Compound & Space group & System & observed & Method & Remark & Result \\
\hline
Pd5Pt7Zn2Al2 & I-42m & - & - & PBEsol & - & V/N 14.4 Å³/atom \\
silicon carbide & P-6m2 & 2D sheet, 1 ML & bulk SiC (cubic, F-43m): smallest direct gap = 6.0 eV (300 K) & HSE06 & - & calculated minimum vertical band gap 3.416 eV \\
PdNiAg2 & Pmmm & (110)-oriented surface, 6.9 Å thick layer & - & PBE & - & N(E) within ~0.2 eV of E_F 1.034 states/eV per atom; degree of spin polarisation around E_F -69.46 %; maximum site-projected spin moment 0.674 μ_B \\
ZrNiSi2 & Pmn21 & - & - & LDA & - & N(E) within ~0.2 eV of E_F 0.305 states/eV per atom \\
ordered GaTe0.75Se0.25 & P3m1 & neutral Ga-on-Te antisite defect (site 1 of 3), 32-atom simulation cell, +2.25% equibiaxial strain parallel to (0001) & - & HSE06 & doubtful: the step to a band edge, which was taken from another method's bands, may not hold here & calculated highest occupied to lowest unoccupied eigenvalue gap 0.000 eV \\
CSi3 & P3m1 & - & - & GFN1-xTB (tight binding) & - & V/N 16.3 Å³/atom \\
Sc2In & - & (10-10) film, about 9 Å thick, with Y for the outermost Sc & - & PBEsol & - & mean NN distance 2.956 Å; thickness excluding van der Waals radii 7.697 Å; substituent–host nearest-neighbor distance in the film 3.072 Å \\
Cd2ZnTe3 & Imm2 & - & - & PBEsol & - & calculated band gap 0.76 eV \\
FeTi2S4 & C2/m & (001)-oriented surface, 10.1 Å thick layer & - & PBEsol & - & surface energy per unit area 1.71 J/m² \\
rock-salt rubidium chloride & - & - & electron mass = 1.038 m_e (polaron mass, cyclotron resonance) & PBE+D3 & - & CBM effective mass 0.44 m₀ \\
MoNbS2Se2 & P3m1 & neutral S vacancy (next to 3 Mo), 24-atom cell & - & r²SCAN+D3(BJ)-ATM & - & N(E) within ~0.4 eV of E_F 0.423 states/eV per atom \\
Al6As5P & Cm & - & - & optB88-vdW & doubtful: it includes the strain energy of another functional's geometry & formation energy referenced to the F-43m phases of AlP and AlAs 2.424 meV per atom \\
ZrTi5N6 & C2/m & - & - & PBEsol & - & formation energy per atom -1.92 eV per atom \\
MgAl & R-3m & (10-10)-oriented surface, 10.5 Å thick layer & - & MEAM (force field) & - & surface energy per unit area 0.67 J/m² \\
Pd12Zr2GeSi3 & P-6 & - & - & PBEsol & - & N(E) within ~0.4 eV of E_F 0.366 states/eV per atom \\
FeB-type TiSi & Pnma & (100) surface, 12.9 Å film & - & PBE+D2 & doubtful: it includes the strain energy of another functional's geometry & surface energy per unit area 2.82 J/m² \\
yttrium nickel borocarbide & I4/mmm & neutral vacant B site, cell size N_atoms = 30 & - & PBEsol & - & mean outward NN displacement Δr around the defect -0.208 Å; greatest distance moved by any host atom 0.208 Å \\
CuAl4 & C2/m & (001)-oriented surface, 5.9 Å thick layer & - & PBE+D3 & - & vacuum work function 4.61 eV \\
MgTa2O6 & P42/mnm & (001) surface, 18.4 Å film & - & PBEsol & - & ionization potential (IP) 7.45 eV \\
Rh3Al & P63/mmc & Ga substituting for Al, 1 in 6 & - & WC & - & N(E) within ~0.4 eV of E_F 0.988 states/eV per atom \\
NaCl-type magnesium telluride & - & (001)-oriented surface, 17.9 Å thick layer & bulk MgTe (F-43m): band gap = 3.6 eV & LDA & - & calculated minimum vertical band gap 0.665 eV \\
ordered Cd0.6Zn0.4S0.6Te0.3Se0.1 & P1 & - & - & PET-OMAD-S (machine-learned potential) & - & transverse sound velocity v_t of the polycrystalline aggregate 1.988 km s⁻¹; elastic Debye temperature θ_D 226.8 K \\
TiTaSi4 & C2/m & (100) surface, 13.6 Å film & - & PBEsol & - & vacuum work function 4.39 eV \\
In3Sb2As & Cmc2_1 & - & - & PBEsol & - & density ρ 5.666 g/cc; mean NN distance 2.701 Å; lattice constant a 13.49 Å; b-axis lattice constant 7.785 Å; lattice constant c 7.397 Å; average distance from Sb to its 4 nearest neighbors 2.821 Å \\